Within PBE, TiMn$_2$Bi [I4/mcm, #140] is found to have a magnetic moment per atom of 1.33 μB per atom.
Within SevenNet-l3i5+D3(BJ) (machine-learned potential), Sn$_2$Pt$_2$S$_7$Se [Cm, #8] (+3% uniaxial strain along [100]) is found to have a cell volume per atom of 20.9 Å3/atom.
MnCoPb [F$\bar{4}$3m, #216] was studied in MS2, where its theoretical band gap equals 0.00 eV.
In2GaAlO6 [P-6m2] (+2.4% uniaxial strain along [0001]) was studied in SevenNet-l3i5 (machine-learned potential), where its cell volume per atom equals 11.7 Å3/atom.
Within GFN1-xTB (tight binding), W$_4$S$_5$Se$_3$ [Pm, #6] (Pm order with 25% unlike pairs) is found to have a total energy minus that of the Pm configuration in which 35% of pairs are unlike of 10.69 meV atom⁻¹.
Within SevenNet-l3i5 (machine-learned potential), Gd$_2$NClI$_2$ [P$\bar{4}$m2, #115] is found to have a cell volume per atom of 26.9 Å3/atom.
When Sr2CuWO6 (I4/m) is measured, the volume is 12.40 Å³/atom (diffraction). double perovskite strontium copper tungstate was studied in PET-OMat-S (machine-learned potential), where its cell volume per atom equals 12.9 Å3/atom.
ZrNbN$_2$ [Pmm2, #25] (on the lattice of TaNbN2) was studied in WC, where its electronic density of states near the Fermi level (within about 0.2 eV) equals 0.467 states/eV per atom and its mean Fermi velocity ⟨v$_F$⟩ equals 3.697 10⁵ m/s.
NaCu$_3$O$_2$ [R$\bar{3}$m, #166] was studied in PBE (remark: doubtful; without LO-TO splitting), where its ω$_{max}$(Γ) equals 625 cm^-1.
Within r²SCAN, SrAl4 [I4/mmm] (-0.8% biaxial strain in the (100) plane) is found to have a cell volume per atom of 22.0 Å3/atom.
R8 germanium was studied in PW91, where its electronic density of states near the Fermi level (within about 0.2 eV) equals 0.142 states/eV per atom.
Within PBE, TaWSe$_8$ [P422, #89] is found to have a K$_0$ of 48 GPa.
Within PBEsol, Cd5S4Se [R3m] is found to have a cell volume per atom of 25.5 Å3/atom.
Within r²SCAN, InGa$_3$Al$_2$N$_6$ [Cm, #8] (+1% uniaxial strain along [010]) is found to have a longest In bond length in the first coordination shell of 2.131 Å and a mean lateral strain ε$_{lat}$ of -0.248 %.
SrHfSb2Se2 [P4mm] was studied in r²SCAN (remark: without LO-TO splitting), where its ω$_{max}$(Γ) equals 180 cm^-1.
AlInGaN3 [I4mm] was studied in PBE, where its cell volume per atom equals 11.2 Å3/atom.
Within PBE, GaAl$_2$N$_3$ [P3m1, #156] (+1% biaxial strain in the (0001) plane) is found to have a strain perpendicular to the (0001) plane of -0.503 %.
Within PET-OMAD-S (machine-learned potential), TaNbN$_2$ [Pm, #6] is found to have a G$_{Hill}$ of 194.9 GPa, a Hill Young's modulus E$_H$ of 482.2 GPa, a Poisson's ratio ν$_H$ in the Hill approximation of 0.237, a longitudinal acoustic velocity (polycrystalline average) of 6.935 km s⁻¹, an isotropic aggregate V$_S$ of 4.070 km s⁻¹ and a Debye characteristic temperature from elastic data of 610.5 K.
BaSrHgBi$_2$ [P3m1, #156] was studied in LDA (remark: doubtful), where its electronic density of states near the Fermi level (within about 0.2 eV) equals 0.142 states/eV per atom.
Experimentally, SnTe (Fm-3m) has a longitudinal speed of sound of 3.23 km/s (298 K), a transverse speed of sound of 1838 m/s and a Debye temperature of 140 K (cubic). rock salt stannous telluride [Fm$\bar{3}$m, #225] was studied in r²SCAN, where its longitudinal acoustic velocity (polycrystalline average) equals 3.681 km s⁻¹, its isotropic aggregate V$_S$ equals 2.213 km s⁻¹ and its Debye characteristic temperature from elastic data equals 228.7 K.
In experiments on unstrained Os2Si3 (Ru2Si3 type, orthorhombic, Pbcn), the band gap is 2.3 eV (300 K, direct). Within PBE0@PBE, osmium sesquisilicide (Os$_2$Si$_3$) [Pbcn, #60] (+3% biaxial strain in the (001) plane) is found to have a theoretical minimum direct band gap of 2.561 eV.
Within optB88-vdW, SrH$_4$O$_3$ [Pmc2$_1$, #26] (-0.8% biaxial strain in the (100) plane) (remark: doubtful) is found to have an orientationally averaged effective hole mass (harmonic average) of 2.801 m_e.
Within PBE, Mn4Ir3RhSi4 [Pm] (-2.4% uniaxial strain along [010], other dimensions held) is found to have an electronic density of states near the Fermi level (within about 0.4 eV) of 0.536 states/eV per atom, a spin polarization near E$_F$ of -16.30 %, a largest atomic spin magnetic moment of 3.317 μ_B, an E$_{strained}$ − E$_{unstrained}$ of 7.313 meV atom⁻¹ and a longitudinal stress in uniaxial tension (+) or compression (−) of -6.914 GPa.
Cd$_2$Al$_3$InSe$_8$ [C2, #5] was studied in PBE, where its orientationally averaged effective hole mass (harmonic average) equals 0.389 m_e.